Simulation summary

MS2 predicts that O1 Sc2 Sn1 [P63/mmc] (remark: doubtful: it includes the strain energy of another functional's geometry) has a heat of formation of -1.84 eV per atom. optB88-vdW gives In2AlPAs2 [P3m1] (at 1.5 GPa) a calculated E_g^dir of 0.582 eV. r²SCAN gives Mo1 Nb1 O8 Ti2 [C222] (-1.5% biaxial strain parallel to (001)) a mean atomic volume of 12.2 Å³/atom. GGA-PBEsol gives Cu1 F1 Se1 Sr1 [P4/nmm] (+0.75% biaxial strain parallel to (001)) a calculated E_g^dir of 1.260 eV. Measurements on Cu1 F1 Se1 Sr1 (P4/nmm) find an optical gap of 2.8 eV (at an unstated temperature, by optical transmission, on a film).